Calculations on a (0001) slab of Sm-type Gd with DFT-r2SCAN yield a work function of 3.7 eV. In the lab, Gd (P63/mmc) shows a work function of 3.3 eV ((0001) face, 295 K, angle-resolved photoemission with synchrotron radiation). With DFT-r2SCAN, we obtain for a (10-10) slab of Ni3TlS3 in P63/m (NSP calculation) a work function of 4.1 eV. With DFT-r2SCAN, we obtain for a (310) slab of Sn2Ni4Sr in I4/mcm (NSP calculation) a work function of 3.9 eV. With DFT-r2SCAN, we obtain for the (01-12) surface of AgGaAl2 in R-3m a work function of 4.3 eV. Calculations on a (100) slab of Ca7Ge3N2 in Cmmm with DFT-r2SCAN yield a work function of 2.5 eV. With DFT-r2SCAN, we obtain for a (10-1) slab of TiCuTe2 in P21/m a work function of 4.7 eV. Calculations on a (012) slab of AuSrRaSi3 in Fmmm with DFT-r2SCAN yield a work function of 3.0 eV. With DFT-r2SCAN, we obtain for a (112) slab of PtHfSi in Pnma a work function of 4.5 eV. Calculations on a (111) slab of InCu5Y12 in Immm with DFT-r2SCAN yield a work function of 3.3 eV. With r2SCAN+rVV10, we obtain for a (001) slab of SnZrY in P4/nmm a work function of 3.1 eV. Calculations on a (100) slab of BeIr2Tb2 in C2/c with DFT-r2SCAN yield a work function of 3.4 eV. With DFT-r2SCAN, we obtain for a (001) slab of TiZrGe in P4/nmm a work function of 3.2 eV.